Simulation summary

Compound, Symmetry, System, Method, Remark, Theoretical energy band gap [eV], experiment
cubic BaTiO3, Pm-3m, under biaxial strain of +0.75% in the (001) plane, optB86b-vdW, -, 1.7, "unstrained BaTiO3 (Pm-3m): band gap 3.41 eV (thermal gap from high-temperature equilibrium conductivity (above 600 C), conductivity minimum vs PO2)"
GaAl2BN4, Pm, at 12 GPa, HSE06@PBE, -, 4.9, -
Cr2In, I4/mmm, under +1.8% shear between [100] and [001], LDA, -, 0.0, -
ZrWMo2N4, P2/m, +3% strain applied along the [010] axis, PBE, -, 0.0, -
Li8HfO6, R-3, external pressure of 12 GPa, WC, -, 5.5, -
ordered W0.5Mo0.5Se2, Pmmn, under biaxial strain of +1% in the (010) plane, PBE, -, 0.8, "W0.5Mo0.5Se2 (monolayer, P63/mmc): optical gap 1.57 eV (monolayer, 300 K, photoluminescence)"
ordered Hf0.4Ti0.6N, Immm, "+3% (010) biaxial strain, out-of-plane dimension fixed", PBEsol, -, 0.0, -
NaLaHf2O6, Amm2, -, PBE0@PBE, -, 6.4, -
ScAlAs2, R3m, -, PBEsol, -, 1.3, -
Ga4Al3P7, R3m, R3m order with 43% unlike pairs, PBE, -, 1.6, -
BiSbSe3, Cm, -, HSE06, "doubtful: the step to a band edge, which was taken from another method's bands, may not hold here", 0.6, -
Tl2Al2SSe3, P3m1, -, SCAN, -, 1.0, -
Co3PtSi4, R3, under +3.6% shear between [0001] and [1-100], PBEsol, -, 0.0, -
ordered Ge0.25Si0.75O2, P2/m, "+2% (001) biaxial strain, out-of-plane dimension fixed", GW (G0W0 from PBE), -, 5.4, -
Mg2SSe, P-4m2, +2% biaxial strain in the (001) plane, r2SCAN+rVV10, -, 3.4, -
Nb3W2Mo2, Fmm2, under biaxial strain of +0.75% in the (001) plane, r2SCAN, -, 0.0, -
ZrW2Mo, P2/m, under +1.5% shear between [001] and [010], PW91, -, 0.0, -
MgCd2ZnO4, Amm2, -, PBE, -, 0.5, -
CoPtNi2, Pmmm, -, PBEsol, -, 0.0, -
YGaAl2N4, Pm, -, GW (G0W0 from PBE), -, 3.2, -
cubic perovskite LaAlO3, -, "under uniaxial strain of +2% in the [110] direction, other dimensions fixed", HSE06@PBE, -, 4.9, "unstrained LaAlO3 (perovskite, R-3c): band gap 5.6 eV"
MoSeTe, -, atomically thin sheet, WC, -, 0.0, -
GeSi5, I-4m2, -, PBE0@PBE, -, 1.7, -
Ba2ZrPbO6, P4/mmm, +3% strain applied along the [001] axis, PBE0@PBE, -, 2.2, -
Ca2BiTaO6, I4/m, -, optB88-vdW, -, 2.5, -
Hf3ZrO8, P1, +1.5% biaxial strain in the (001) plane, PBE0@PBE, -, 6.7, -
TiNiAl4, Amm2, -, r2SCAN+rVV10, -, 0.0, -
RbTlBr4, P2_1/c, -, HSE06@PBE, -, 1.7, -
BaCl2, P-3m1, -, LDA, -, 4.6, -
CdSiO3, C2/m, -, HSE06@PBE, -, 3.9, "CdSiO3 (P21/c): band gap 5.1 eV (powder, 10 K, synchrotron UV-VUV luminescence excitation edge)"
KO3Cl phase II, R3m, in the unit cell of KO3Br, GW (G0W0 from PBE), -, 8.6, unstrained KO3Cl (P21/m): band gap 8.0 eV (reflection and photoemission yield spectra)
Ti3Ru5RhAl3, P4mm, +1.5% uniaxial strain along [100], PBE, -, 0.0, -